Computed values

Experimentally, CoLa2O4 (Cmce) has a = 3.896, c = 12.66 Å (distorted K2NiF4 type, pseudo-tetragonal cell, on the paper's own axes).
Task: estimate the r²SCAN result for orthorhombic CoLa₂O₄.
Answer: a 5.395 Å, cell length b 12.76 Å and unit-cell parameter c 5.540 Å

Q: What does r²SCAN give for AuIn₃Zr₄ (No. 123)?
A: The a is 3.142 Å and the unit-cell parameter c is 17.27 Å.

Task: estimate the r²SCAN result for a Si-for-Al substitution (Si_Al) (site 1 of 3) in Al₃As₂GaN₂ (No. 6) (1 out of 12).
Answer: a 5.742 Å, cell length b 3.593 Å, unit-cell parameter c 6.131 Å, average nearest-neighbor distance at the 2-coordinate dopant site 1.854 Å and per-atom volume change ΔV/V_0 0.103 %

Q: What does r²SCAN give for a Sc-for-Sn substitution (Sc_Sn) in ilmenite zinc metastannate (dopant: Sc, 12.5%)?
A: The a is 5.292 Å, the unit-cell parameter c is 14.03 Å, the average nearest-neighbor distance at the 6-coordinate dopant site is 2.123 Å and the per-atom volume change ΔV/V_0 is -0.468 %.

Experimentally, Au2NpSi2 (I4/mmm) has a = 4.248, c = 10.221 Å (diffraction).
Q: What does PBEsol give for Au₂NpSi₂ (No. 139)?
A: The a is 4.156 Å, the unit-cell parameter c is 10.35 Å, the mass density is 12.76 g/cm^3, the mean nearest-neighbour distance is 2.556 Å and the shortest interatomic distance d_min is 2.280 Å.

Q: What does r²SCAN give for a Fe-for-Ir substitution (Fe_Ir) (next to 6 Ir, 2 Ru and 5 Si) in Ir₃RuSi₂ (No. 26) (1 out of 12)?
A: The a is 3.958 Å, the cell length b is 7.567 Å, the unit-cell parameter c is 5.320 Å, the average nearest-neighbor distance at the 13-coordinate dopant site is 2.707 Å and the per-atom volume change ΔV/V_0 is -0.378 %.

Task: estimate the r²SCAN result for Hf₈Si (No. 139).
Answer: a 9.379 Å, unit-cell parameter c 4.276 Å, mass density 12.85 g/cm^3, mean nearest-neighbour distance 3.040 Å and shortest interatomic distance d_min 3.029 Å

Q: What does r²SCAN give for Ga₄La₂PtZn₃ (No. 115)?
A: The a is 4.293 Å and the unit-cell parameter c is 10.57 Å.

Task: estimate the r²SCAN result for a Mn-for-Ni substitution (Mn_Ni) in Al₁₀MoNi (No. 148) (1 out of 4).
Answer: a 4.875 Å, unit-cell parameter c 26.01 Å, average nearest-neighbor distance at the 12-coordinate dopant site 2.717 Å and per-atom volume change ΔV/V_0 -0.559 %

Q: What does PBEsol give for a S-for-O substitution (S_O) (next to 2 Ge) in GdGe₂MnO₇ (No. 67) (1 out of 28)?
A: The a is 8.017 Å, the cell length b is 13.24 Å, the unit-cell parameter c is 4.815 Å, the average nearest-neighbor distance at the 2-coordinate dopant site is 2.223 Å and the per-atom volume change ΔV/V_0 is 2.382 %.

Task: estimate the r²SCAN result for a Ge-for-Al substitution (Ge_Al) in magnesium aluminate spinel (No. 227) (1 out of 16).
Answer: a 8.124 Å, average nearest-neighbor distance at the 6-coordinate dopant site 2.066 Å and per-atom volume change ΔV/V_0 1.452 %

Experimentally, Au (Fm-3m) has a = 4.07 Å (fcc, 298 K) and a density of 19.32 g/cm³ (cast).
Q: What does r²SCAN give for fcc gold?
A: The a is 4.128 Å, the mass density is 18.59 g/cm^3, the mean nearest-neighbour distance is 2.919 Å and the average nearest-neighbor distance around Au (CN = 12) is 2.919 Å.

Q: What does PBEsol give for CoAgAl5 (Cm)?
A: The a is 4.927 Å, the cell length b is 2.846 Å, the unit-cell parameter c is 15.06 Å, the mass density is 4.774 g/cm^3, the mean nearest-neighbour distance is 2.630 Å and the average nearest-neighbor distance around Ag (CN = 6) is 2.777 Å.

Task: estimate the r²SCAN result for a Pt-for-Rh substitution (Pt_Rh) (site 2 of 3) in AgAs₃La₂Rh₄ (No. 21) (1 out of 12).
Answer: a 5.990 Å, cell length b 5.963 Å, unit-cell parameter c 10.57 Å, average nearest-neighbor distance at the 4-coordinate dopant site 2.572 Å and per-atom volume change ΔV/V_0 0.440 %

Q: What does r²SCAN give for Ba₂Bi₂Sn (No. 127)?
A: The a is 8.567 Å and the unit-cell parameter c is 5.222 Å.

Task: estimate the r²SCAN result for Te substituting for Cu in Cu2O (Pn-3m) (1 in 16).
Answer: a 4.319 Å, average nearest-neighbor distance at the 2-coordinate dopant site 2.207 Å and per-atom volume change ΔV/V_0 5.017 %

Q: What does r²SCAN give for Fe substituting for Al in purple plague (AuAl2) (Fm-3m) (1 in 16)?
A: The a is 6.007 Å, the average nearest-neighbor distance at the 4-coordinate dopant site is 2.608 Å and the per-atom volume change ΔV/V_0 is -0.222 %.

Q: What does r²SCAN+rVV10 give for an Au-for-Pd substitution (Au_Pd) in PdS₃Si (No. 12) (1 out of 6)?
A: The a is 13.99 Å, the cell length b is 3.418 Å, the unit-cell parameter c is 9.123 Å, the average nearest-neighbor distance at the 4-coordinate dopant site is 2.448 Å and the per-atom volume change ΔV/V_0 is 0.853 %.

Q: What does r²SCAN give for a Si-for-Al substitution (Si_Al) (site 1 of 3) in Al₃GaSb₄ (No. 9) (1 out of 12)?
A: The a is 8.807 Å, the cell length b is 17.39 Å, the unit-cell parameter c is 7.537 Å, the average nearest-neighbor distance at the 4-coordinate dopant site is 2.651 Å and the per-atom volume change ΔV/V_0 is -0.091 %.

Task: estimate the r²SCAN result for Cd substituting for In (site 1 of 2) in Sc12In3Sn (P4/mmm) (1 in 6).
Answer: a 4.522 Å, unit-cell parameter c 18.06 Å, average nearest-neighbor distance at the 12-coordinate dopant site 3.196 Å and per-atom volume change ΔV/V_0 -0.155 %

Q: What does r²SCAN+D3(BJ) give for MoS₃SeTa (No. 8)?
A: The a is 5.688 Å, the cell length b is 3.283 Å, the unit-cell parameter c is 12.43 Å, the mass density is 6.544 g/cm^3, the mean nearest-neighbour distance is 2.455 Å and the average nearest-neighbor distance around Ta (CN = 6) is 2.457 Å.

Task: estimate the r²SCAN result for MoRh₇ (No. 225).
Answer: a 7.629 Å

Q: What does r²SCAN give for AgPt₄ (No. 166)?
A: The a is 2.772 Å, the unit-cell parameter c is 35.10 Å, the mass density is 18.94 g/cm^3, the mean nearest-neighbour distance is 2.772 Å and the shortest interatomic distance d_min is 2.772 Å.

Q: What does r²SCAN give for Ba₂O₆TaTi (No. 225)?
A: The a is 8.100 Å.

Task: estimate the r²SCAN result for a P-for-C substitution (P_C) in monoclinic silver carbonate (dopant: P, 25%).
Answer: a 3.123 Å, cell length b 9.989 Å, unit-cell parameter c 4.934 Å, average nearest-neighbor distance at the 3-coordinate dopant site 1.522 Å and per-atom volume change ΔV/V_0 2.507 %

Task: estimate the r²SCAN result for a K-for-Sr substitution (K_Sr) in InPd₄Sr (No. 216) (dopant: K, 25%).
Answer: a 7.667 Å, average nearest-neighbor distance at the 16-coordinate dopant site 3.202 Å and per-atom volume change ΔV/V_0 -0.229 %

Q: What does PBEsol give for a Ni-for-Pd substitution (Ni_Pd) (4-fold site) in BaP₂Pd₂ (No. 67) (1 out of 12)?
A: The a is 6.135 Å, the cell length b is 6.129 Å, the unit-cell parameter c is 9.824 Å, the average nearest-neighbor distance at the 4-coordinate dopant site is 2.361 Å and the per-atom volume change ΔV/V_0 is -0.866 %.

Task: estimate the PBEsol result for Cd₂Hg₂STe₃ (No. 1).
Answer: a 4.489 Å, cell length b 7.756 Å and unit-cell parameter c 7.764 Å

Q: What does PBEsol give for CuInSSe (No. 1)?
A: The a is 6.881 Å, the cell length b is 6.886 Å, the unit-cell parameter c is 7.989 Å, the mass density is 5.373 g/cm^3, the mean nearest-neighbour distance is 2.354 Å and the average nearest-neighbor distance around Se (CN = 4) is 2.518 Å.

Task: estimate the r²SCAN result for Al substituting for Sn in PdAu6Sn (P-6m2) (1 in 6).
Answer: a 5.807 Å, unit-cell parameter c 4.825 Å, average nearest-neighbor distance at the 12-coordinate dopant site 2.852 Å and per-atom volume change ΔV/V_0 -0.893 %

Task: estimate the r²SCAN result for zinc telluride (ZnTe) (No. 181).
Answer: a 4.299 Å and unit-cell parameter c 9.714 Å

Q: What does r²SCAN give for a Mn-for-Ti substitution (Mn_Ti) in titanium dioxide-II (1 out of 8)?
A: The a is 4.517 Å, the cell length b is 5.473 Å, the unit-cell parameter c is 4.889 Å, the average nearest-neighbor distance at the 6-coordinate dopant site is 1.908 Å and the per-atom volume change ΔV/V_0 is -1.464 %.